DFT results

GaInY2N4 in P2/m
functional: GW (G0W0 from PBE)
theoretical direct band gap: 2.544 eV

hafnium silicate in F-43m, -0.8% (001) biaxial strain
functional: HSE06@PBE
theoretical band-gap energy: 6.37 eV
measured: unstrained HfSiO4 (amorphous): band gap = 6.0 eV

Pt2CoMn in Pmmm
functional: PET-OMat-S (machine-learned potential)
formation energy: -0.23 eV atom⁻¹

ZrHf3O8 in P1, [010]–[001] shear strain: +1.5%
functional: optB88-vdW
theoretical direct band gap: 3.897 eV

WTi2Ta3N6 in P3, +2.4% (0001) biaxial strain
functional: PBE
lattice strain Δd/d_0 of the (0001) planes: -0.924 %

rock-salt potassium chloride in Fm-3m
functional: LDA
Voigt–Reuss–Hill shear modulus: 11.74 GPa
Young's modulus E in the Hill approximation: 30.38 GPa
single-crystal elastic constant C11: 60.13 GPa
single-crystal elastic constant C12: 6.73 GPa
single-crystal elastic constant C44: 6.27 GPa
measured: shear modulus = 10.2 GPa (polycrystal, 99% dense), Young's modulus = 24 GPa (single crystal, 298 K, forged), C11 = 40.3 GPa (single crystal, 300 K, adiabatic), C12 = 6.6 GPa (single crystal, 300 K), C44 = 6.2 GPa (rock-salt, single crystal, 293 K)

InGaAsBi in Pmm2
functional: WC
remark: doubtful: differences from other cells or methods may come from unequal k-meshes, smearings or other settings
wavenumber of the lowest-lying optical phonon at the Brillouin zone centre (negative if imaginary): 28.35 cm⁻¹

LiCuO in I4/mmm
functional: MACE-MPA-0+D3(BJ) (machine-learned potential)
formation energy: -1.29 eV atom⁻¹
measured: formation enthalpy = -391.9 kJ/mol (powder, 298 K, oxide melt drop solution calorimetry)

PbCs2GeI6 in Fm-3m
functional: vdW-DF-cx
harmonic average of the effective mass of holes over crystal directions: 0.066 m_0

Sn3Ge5 in P3m1, under uniaxial strain of +1% in the [1-100] direction
functional: PBE
atomic volume: 28.5 Å3/atom

1T-chromium diselenide, -1.5% (0001) biaxial strain
functional: vdW-DF-cx
theoretical band-gap energy: 0.00 eV
measured: CrSe2 (1H (trigonal prismatic) monolayer, P63/mmc): band gap = 0.75 eV (monolayer, film, nanostructure, scanning tunneling spectroscopy)

Ti3Sb in Pm-3n
functional: PET-OMAD-S (machine-learned potential)
atomic volume: 17.1 Å3/atom
measured: volume = 17.76 Å³/atom (diffraction)

MoSSe in P-6m2
functional: LDA
harmonic average of the effective mass of holes over crystal directions: 0.804 m_0

K2TaSbO6 in Fm-3m
functional: PBE
formation energy: -2.11 eV atom⁻¹

Ni5PtCoFe in P4/mmm, under uniaxial strain of +2.4% in the [110] direction
functional: PBE
average strain perpendicular to the loading direction: -0.703 %

Na2TaSbO6 in R-3, at 9 GPa
functional: HSE06@PBE
theoretical band-gap energy: 4.99 eV